Q: What does PET-OMAD-S (machine-learned potential) give for the point defect V_Mo[0] in W4MoN5 (P-6m2, No. 187) (40-atom cell, chemical potentials of the pure elements)?
A: The formation energy is -1.40 eV.

Task: estimate the PET-OMat-S (machine-learned potential) result for the Li4Cl3Br (11-20) surface (R-3m, No. 166) (t_film = 3.7 Å).
Answer: surface energy 0.18 J/m2

Q: What does DFT-LDA give for the IrSn2 (111) surface (Fm-3m, No. 225) (t_film = 14.7 Å)?
A: The calculated band gap is 0.00 eV.
Measurements on bulk IrSn2 (Fm-3m) find a band gap of 0 eV (a metal, no gap).

Q: What does DFT-LDA give for InSiGeNbO8 (I-4m2) (remark: doubtful: it includes the strain energy of another functional's geometry)?
A: The formation energy is -2.48 eV/atom.

Task: estimate the r2SCAN meta-GGA result for HfNbC2 (Pmmn, No. 59).
Answer: calculated band gap 0.00 eV

Task: estimate the GGA-PBE result for the FeB-type titanium monosilicide (001) surface (t_film = 9.8 Å) (remark: doubtful: it includes the strain energy of another functional's geometry).
Answer: surface energy 2.40 J/m2

Q: What does r2SCAN meta-GGA give for Cd4S2SeTe (Cm, No. 8)?
A: The shortest distance between two atoms is 2.561 Å.

Task: estimate the GGA-PBEsol result for the point defect C_Sn (site 1 of 4) in SnSi2 (Cm, No. 8) (25% C doping).
Answer: calculated gap between filled and empty levels 0.000 eV

Task: estimate the HSE06 hybrid DFT result for a sheet of BiSbSe2Te (R3m, No. 160) (3-layer-thick film).
Answer: calculated band gap 0.83 eV
Experimentally, bulk BiSbSe2Te (alloy, R-3m) has a band gap of 0.16 eV (300 K, onset of infrared transmittance).

Q: What does r²SCAN+rVV10 give for the thorium diantimonide (100) surface (P4/nmm, No. 129) (t_film = 4.4 Å) (remark: doubtful: it includes the strain energy of another functional's geometry)?
A: The surface energy is 0.96 J/m2.

Q: What does DFT-LDA give for a sheet of TiSnS2Se2 (P2/m, No. 10) (2-layer-thick film)?
A: The work function is 6.04 eV.

Q: What does DFT-LDA give for the monoclinic titanium(II) oxide (010) surface (t_film = 4.1 Å)?
A: The work function is 2.99 eV.
In experiments on TiO (phase not stated), the work function is 4.7 eV (photoemission spectroscopy).

Q: What does PET-MAD-S 1.6+D3(BJ) (machine-learned potential) give for Al5PAs3Sb (Imm2) (remark: without LO-TO splitting)?
A: The highest zone-center phonon frequency is 426 cm-1.

Q: What does PET-OMat-S (machine-learned potential) give for the monoclinic cobalt monogermanide (100) surface (t_film = 11.6 Å)?
A: The surface energy is 1.65 J/m2.

Task: estimate the GGA-PBEsol result for the LaIn3 (111) surface (Pm-3m, No. 221) (t_film = 5.4 Å).
Answer: work function 3.47 eV

Q: What does PBE0 give for the point defect V_O[0] (site 3 of 8) in HfTiZr2Si4O16 (C2, No. 5) (cell size N_atoms = 24)?
A: The calculated gap between filled and empty levels is 2.702 eV.